Calculated properties

Formula; Symmetry; Method; Result; experiment
tetragonal MoO(PO4); P4/n, #85; r2SCAN+U; "shear modulus 47 GPa; Young's modulus 109 GPa"; -
tetragonal BaRh2Si2; I4/mmm, #139; r2SCAN; "shear modulus 52 GPa; Young's modulus 126 GPa"; -
BiFe10O16; C2/m; r2SCAN+U; "shear modulus 71 GPa; Young's modulus 182 GPa"; -
tetragonal MnFePd2; P4/mmm, #123; r2SCAN; "shear modulus 65 GPa; Young's modulus 170 GPa"; -
tetragonal Fe3Co4; I4/mmm, #139; r2SCAN; "shear modulus 123 GPa; Young's modulus 306 GPa"; -
rhombohedral C69N4; R3, #146; r2SCAN+rVV10; "shear modulus 116 GPa; Young's modulus 279 GPa"; -
triclinic K3Mn5Al2TiO16; P1, #1; r2SCAN+rVV10; "shear modulus 38 GPa; Young's modulus 97 GPa"; -
Tl2Ca2O5; Cmc21; r2SCAN; "shear modulus 40 GPa; Young's modulus 107 GPa"; -
orthorhombic Be2As2O7; Cmmm, #65; PBEsol; "shear modulus 104 GPa; Young's modulus 260 GPa"; -
cubic Ti3CoB; Pm-3m, #221; r2SCAN; "shear modulus 80 GPa; Young's modulus 199 GPa"; -
monoclinic Fr2NiFeO4; P2_1/m, #11; r2SCAN+U; "shear modulus 28 GPa; Young's modulus 73 GPa"; -
HgZnAs2; P42/m; r2SCAN; "shear modulus 14 GPa; Young's modulus 39 GPa"; -
Re2FeB6; P63/mmc; r2SCAN; "shear modulus 268 GPa; Young's modulus 630 GPa"; -
monoclinic Ca2NbVO6; P2_1/c, #14; r2SCAN+U; "shear modulus 97 GPa; Young's modulus 246 GPa"; -
orthorhombic SrNi4BeSi3; Cmcm, #63; r2SCAN; "shear modulus 57 GPa; Young's modulus 151 GPa"; -
orthorhombic Be2AlPN4; Pmn2_1, #31; r2SCAN; "shear modulus 172 GPa; Young's modulus 412 GPa"; -
orthorhombic Lu2Fe4GeSiC2; Amm2, #38; r2SCAN; "shear modulus 81 GPa; Young's modulus 204 GPa"; -
trigonal SrGe2; P-3m1, #164; r2SCAN; "shear modulus 33 GPa; Young's modulus 81 GPa"; -
rhombohedral In2SnTe; R3m, #160; r2SCAN+rVV10; "shear modulus 14 GPa; Young's modulus 38 GPa"; -
MnAl3; Pm-3m; r2SCAN; shear modulus 65 GPa; -
tetragonal Ba4Mn2As2Te3; I4/mmm, #139; r2SCAN+rVV10; "shear modulus 23 GPa; Young's modulus 58 GPa"; -
hexagonal Ta2Fe3Co; P6_3/mmc, #194; r2SCAN; "shear modulus 89 GPa; Young's modulus 230 GPa"; -
ZrO2; Pa-3; r2SCAN; "shear modulus 99 GPa; Young's modulus 261 GPa"; ZrO2 (phase not stated): shear modulus 95 GPa (ceramic, 298 K, dense, CaO-stabilised), Young's modulus 210 GPa (ceramic, sintered)
tetragonal Ti4Mn2InSn; P-4m2, #115; r2SCAN; "shear modulus 42 GPa; Young's modulus 109 GPa"; -
tetragonal Ba3Fe4Zn2As4P2; I4/mmm, #139; r2SCAN; "shear modulus 36 GPa; Young's modulus 91 GPa"; -
tetragonal Pd3Hg4; P4/mmm, #123; r2SCAN+rVV10; "shear modulus 20 GPa; Young's modulus 56.6 GPa"; -
cubic Cu3WO6; Pa-3, #205; r2SCAN+U; "shear modulus 60 GPa; Young's modulus 157 GPa"; -
hexagonal Zr2Os3Zn; P6_3/mmc, #194; r2SCAN; "shear modulus 65 GPa; Young's modulus 179 GPa"; -
tetragonal BaCdSbCl; P4/nmm, #129; r2SCAN; "shear modulus 17 GPa; Young's modulus 45 GPa"; -
cubic Ni3S4; Fd-3m, #227; r2SCAN; "shear modulus 51 GPa; Young's modulus 132 GPa"; -
LuCu6O8; Pm-3; r2SCAN+U; "shear modulus 30 GPa; Young's modulus 84 GPa"; -
tetragonal Fe5Si3; I4/mcm, #140; r2SCAN; "shear modulus 108 GPa; Young's modulus 273 GPa"; Fe5Si3 (P63/mcm): Young's modulus 225 GPa (polycrystal, 273 K, flexural resonance)